r²SCAN predicts that the neutral V(Sr) defect in Au₄Ga₄Sr₃ [Immm] has a change in total supercell magnetisation on introducing a vacancy of 0.00 Bohr magnetons. r²SCAN gives MgTe₂Zn [P4̄m2] a lowest formation energy of an A_B + B_A antisite defect pair of -0.07 eV. r²SCAN gives the Fe₄Rh₃ (112̄0) surface [R3̄m] a vacuum work function of 4.74 eV. PBEsol gives the BaS₃Ta (101̄0) surface [P6₃/mmc] a surface energy γ of 0.29 J m-2. AMSET in r2SCAN gives Ag2GaAlO4 [P-3m1] (temperature: 300, carriers: holes, doping: 19) a μ_p at room temperature from AMSET of 10 cm²/Vs, a p-type Seebeck coefficient S (10¹⁹ cm⁻³, 300 K, AMSET) of 549 μV/K and an AMSET power factor S²σ at optimal hole doping at room temperature of 68.5 μW/(cm K²). r2SCAN+rVV10 predicts that pyrite-type copper diselenide has a bulk modulus of 77 GPa. r2SCAN+rVV10 predicts that Ca₃Ga₂S₆ [R3̄m] has a volume per atom of 22.6 Å³/atom. r²SCAN gives GeP₄Rb₂Zn₃ [C222] an E_f of -0.41 eV atom⁻¹. r²SCAN gives GeHg₂O₄ [Pnma] a volume per atom of 17.0 Å³/atom. Experimentally, GeHg2O4 (Fddd) has a volume of 14.35 Å³/atom (diffraction). the study of adsorption in HSE06 (starting from r2SCAN's structures) gives the CoHf₂V₃ (022̄1) surface [R3̄m] an O adsorption energy (HSE06) of -3.42 eV. r2SCAN+rVV10, against HSE06's band edges predicts that the Znᵢ defect in HgMg₃Te₄ [P4̄3m] has a donor transition level below the conduction band minimum of 0.26 eV and a trap depth of the deepest defect level, relative to the nearest band edge of 0.34 eV. r²SCAN gives the O₂₂Sn₅W₈ (101̄0) surface [P6₃/m] a surface energy γ of 0.62 J m-2.